First-principles data

r²SCAN run on MoCoSi in P-62m finished: cell volume per atom = 12.6 Å³/atom
r²SCAN run on iridium silicide (Ir4Si5) in P2_1/m finished: cell volume per atom = 14.5 Å³/atom
r²SCAN run on uranium chromium carbide (UCr4C4) in I4/m finished: cell volume per atom = 10.9 Å³/atom
r²SCAN run on titanium copper silicide (TiCu2Si2) in I4/mmm finished: cell volume per atom = 13.4 Å³/atom
HSE06 run on CrBO3 (chromium orthoborate) in Pnma finished: cell volume per atom = 8.9 Å³/atom; vs measured: CrBO3 (R-3c): volume 8.59 Å³/atom (diffraction)
r²SCAN run on intermetallic W4Ni5Pt3 in P2 finished: cell volume per atom = 13.4 Å³/atom
r²SCAN run on hexagonal palladium monotelluride finished: cell volume per atom = 21.7 Å³/atom; vs measured: volume 21.17 Å³/atom (diffraction)
r2SCAN+U run on MnSi2O5 in C2/c finished: cell volume per atom = 9.7 Å³/atom
r²SCAN run on intermetallic Ag5Ga in P-62m finished: cell volume per atom = 17.0 Å³/atom
r²SCAN run on cobalt telluride (CoTe3) in Pnnm finished: cell volume per atom = 24.6 Å³/atom
r²SCAN run on rubidium erbium sulfide (RbErS2) in R-3m finished: cell volume per atom = 26.7 Å³/atom; vs measured: volume 26.67 Å³/atom (293 K, diffraction)
r2SCAN+rVV10 run on yttrium telluride (Y5Te6) in R-3m, treated as non-magnetic finished: cell volume per atom = 31.4 Å³/atom
r2SCAN+rVV10 run on thallium tin technetium selenide (TlSn30TcSe32) in P1 finished: cell volume per atom = 27.0 Å³/atom
HSE06 run on CuSc5O8 in C2 finished: cell volume per atom = 11.7 Å³/atom
HSE06+D3 run on AuSbP2F12 in Cmce finished: cell volume per atom = 16.2 Å³/atom; vs measured: AuSbP2F12 (P21/c): volume 18.64 Å³/atom (diffraction)
r²SCAN run on ZnIn2SiAs4 in I-4 finished: cell volume per atom = 24.7 Å³/atom